Simulation summary

At the PET-MAD-S 1.6 (machine-learned potential) level, trigonal barium silicide (P-3m1) (+5.4% shear strain between [0001] and [1-100]) (remark: without LO-TO splitting) shows an ω_max(Γ) of 420 cm⁻¹. In the lab, BaSi2 (orthorhombic, Pnma) shows a highest zone-centre phonon of 486 cm⁻¹ (film, Raman microscopy).